{"compound": "trigonal rubidium beryllium fluoride RbBe₂F₅", "space_group": "P31m, No. 157", "method": "r2SCAN", "volume [Å³ per atom]": 14, "lab value": "RbBe2F5 (P1): volume = 14.31 Å³/atom (diffraction)"}